* TiWC [P3m1], pressurized to 2.5 GPa: PBE density of states within about 0.2 eV of the Fermi level 0.323 states/eV per atom, mean Fermi velocity 2.178 10⁵ m/s
* SiGeO4 [I4_1md], -2% uniaxial deformation along [001]: PBEsol+D3(BJ) volume 8.6 Å³/atom
* HfVSe4, freestanding sheet, both in-plane lattice constants changed by +1%: LDA net magnetic moment 0.17 μB/atom
* beta-Si3N4, -1.5% uniaxial deformation along [0001]: PBEsol hole mass (harmonic mean over directions) 1.053 m_e, energy relative to the unstrained cell 3.941 meV/atom, uniaxial stress, positive in tension -7.538 GPa
* NbTe2, freestanding sheet: r²SCAN density of states within about 0.2 eV of the Fermi level 0.982 states/eV per atom, mean in-plane Young's modulus of the sheet 63.51 N/m
* NaSi [Pm-3m]: r²SCAN (remark: doubtful: it includes the strain energy of another functional's geometry) formation energy 0.47 eV/atom
* AlVAs2I2 [Amm2], -3% uniaxial deformation along [100]: PBE+D3(BJ) net magnetic moment 0.00 μB/atom
* L12 Fe3Pt [Pm-3m]: rSCAN volume 13.1 Å³/atom; vs observed: volume = 12.97 Å³/atom (diffraction)